Computed values

crystal  symmetry  case  method  remark  result  measured
TiVC  I-4m2  neutral C vacancy (next to 2 Ti and 4 V), 30-atom cell  r²SCAN+D3(BJ)-ATM  doubtful: the average over energy may be far from the value at the Fermi level itself, and can even change the other way  density of states within about 0.4 eV of the Fermi level 0.635 states/eV per atom  -
GeBi2Te4  R-3m  Ti substituting for Bi, 1 in 8  r²SCAN+rVV10  -  substitution energy -1.02 eV  -
YSb4Te7  P-3m1, trigonal  -  rVV10  -  lattice constant a 4.461 Å; lattice constant c 23.88 Å  -
Be2SnSiP4  I-4, tetragonal  -  HSE06  -  calculated smallest direct gap 1.910 eV  -
In8Al4P6Sb3As3  Cm, monoclinic  -  PET-OMat-S (machine-learned potential)  -  volume 27.5 Å³ per atom  -
ScBiO3 (scandium bismuth oxide)  P2_1/c, monoclinic  -  PBEsol  -  volume 13.7 Å³ per atom  ScBiO3 (C2): volume 13.73 Å³/atom (diffraction)
intermetallic Ti3TaIn2  P-3m1, trigonal  -  r2SCAN  -  density of states within about 0.2 eV of the Fermi level 0.707 states/eV per atom  -
SrPt2Zn4  P42/mnm  -  HSE03  -  density of states within about 0.4 eV of the Fermi level 0.253 states/eV per atom  -